Simulation summary

KTlAl2F8 in Cmmm, (001) in-plane biaxial strain of +1%; PET-OMat-S (machine-learned potential); volume 14.4 Å³ per atom
Zn3GeO4 in Cm, at 3 gigapascals; rev-vdW-DF2; volume 12.1 Å³ per atom
layered perovskite distrontium ruthenate, (001) in-plane biaxial strain of -2.25%; PBEsol; volume 12.9 Å³ per atom; vs expt.: unstrained Sr2RuO4 (I4/mmm): volume 13.60 Å³/atom (diffraction)
SiGe in P3m1, +1% axial strain in the [1-100] direction; PET-OMat-S+D3(BJ) (machine-learned potential); volume 21.4 Å³ per atom
In2AlSb3 in P3m1; PBE; volume 34.4 Å³ per atom
HfTiSi4 in Amm2; PBEsol; volume 15.0 Å³ per atom
SnSiGe2 in R3m, (0001) in-plane biaxial strain of -2%; GFN1-xTB (tight binding); volume 24.9 Å³ per atom
SrCaTi2O6 in I-42m, (001) in-plane biaxial strain of -3.6%; rigid-ion Morse (force field); volume 11.3 Å³ per atom
InGaN2 in Pmc21; PBE; volume 13.7 Å³ per atom
Zr2PtAg in P4/mmm; PET-OMat-S (machine-learned potential); volume 19.6 Å³ per atom
Si5C4Ge in I-4, (001) in-plane biaxial strain of -0.5%; PBE; volume 12.1 Å³ per atom
cubic lead titanate in Pm-3m, starting symmetry: Pmmm; LDA; volume 11.7 Å³ per atom; vs expt.: PbTiO3 (P4mm): volume 12.66 Å³/atom (90 K, diffraction)
SnGeSi6 in P-42m; LDA; volume 21.5 Å³ per atom
Mn3Al in Fm-3m; MS2 (remark: not the ground state; doubtful); volume 11.9 Å³ per atom
In2GeSiO7 in Cm, -2% axial strain in the [010] direction; PBEsol; volume 12.4 Å³ per atom
rocksalt vanadium carbide; PBEsol; volume 8.8 Å³ per atom; vs expt.: volume 9.14 Å³/atom (diffraction)